First-principles data

## orthorhombic BiInSb2Te6 (Imm2)
SG4 results
formation energy per atom: -0.1 eV per atom

## orthorhombic Mg2Ga2PN (Imma)
GGA-PBEsol results
remark: doubtful: the cell and its end members may not have kept one structure
alloy formation enthalpy from the P4/nmm parent compounds MgGaN and MgGaP: 119.2 meV/atom

## triclinic NaLa2TaS4O2 (P1)
r²SCAN+D3(BJ)-ATM results
harmonic average of the effective mass of holes over crystal directions: 0.863 m₀

## rhombohedral Na3TaSSe3 (R3m)
GGA-PBEsol results
volume per atom: 44 Å³/atom

## orthorhombic ZnAsInS4 (Imma)
DD-r²SCANH results
calculated E_gap: 1.8 eV

## tetragonal Ga4NSbPAs (I-4)
GGA-PBEsol results
bulk modulus B: 84 GPa

## Zn4SSe2Te (P-4m2)
GGA-PBEsol results
elastic tensor component C13: 50.94 GPa
elastic tensor component C33: 84.12 GPa
elastic tensor component C44: 37.91 GPa
Poisson's ratio from the Hill-averaged bulk and shear moduli: 0.305
polycrystalline P-wave velocity: 4.384 km/s
vt (polycrystal): 2.324 km/s

## cubic Rb2LiAlF6 (Fm-3m)
N12 results
volume per atom: 13 Å³/atom

## trigonal Li3CeBi2 (P-3m1)
GGA-PBEsol results
lattice parameter a: 4.649 Å
unit cell dimension c: 7.371 Å
density: 6.967 g cm⁻³
mean NN distance: 2.883 Å
experiment: a = 4.679, c = 7.478 Å (200 K, diffraction)

## monoclinic PbP2O6 (C2/m)
GGA-PBEsol results
remark: without LO-TO splitting
top zone-centre optical mode: 1221 cm^-1

## trigonal ordered HgS0.5Te0.5 (P3m1), same cell size and shape as Cd2STe
r²SCAN results
mean NN distance: 2.622 Å
mean distance d_avg of the 4 nearest atoms from the Hg site: 2.699 Å

## Gd2BiO2 (I4/mmm), -1% biaxial strain in the (001) plane
r²SCAN results
magnetic moment per atom: 2.8 Bohr magnetons per atom